Calculated properties

NaGaH3 (P21/c), neutral Ga vacancy, Ga-rich by r²SCAN -> E_f 1.94 eV
Mn2SnO6 (P-31m) by HSE -> theoretical energy band gap 3.08 eV
cobalt monophosphide (CoP) (#14) by r²SCAN -> atomic volume 11.8 Å³/atom [observed: CoP (Pnma): volume = 11.66 Å³/atom (diffraction)]
Os4ZnAl6Si (osmium zinc aluminum silicide) (#1), (01-1) face by r²SCAN (remark: may be polar) -> surface energy γ 2.15 J m-2
Th4Si3Bi (#166) by r2SCAN+rVV10 -> atomic volume 29.0 Å³/atom
Cr2Te4O11 (#4) by HSE -> theoretical energy band gap 3.75 eV
AlGeAsO6 (#150) by r2SCAN+rVV10 -> density ρ 5.71 g/cm3, crystal binding energy relative to isolated atoms 5.13 eV/atom
Mg2Zr3N5 (magnesium zirconium nitride) (#139), (110) face by r²SCAN -> WF 2.52 eV
PdGeSe (#198) by r²SCAN -> compression modulus 109 GPa
GaY5SiS3 (#8), (10-3) face by r²SCAN -> surface energy γ 0.80 J m-2
NiCa2TeO6 (#14) by r²SCAN -> compression modulus 151 GPa
hexagonal chromium disilicide, (0001) face, spin-unpolarized by r²SCAN -> WF 4.17 eV [observed: CrSi2 (P6222): work function = 3.78 eV]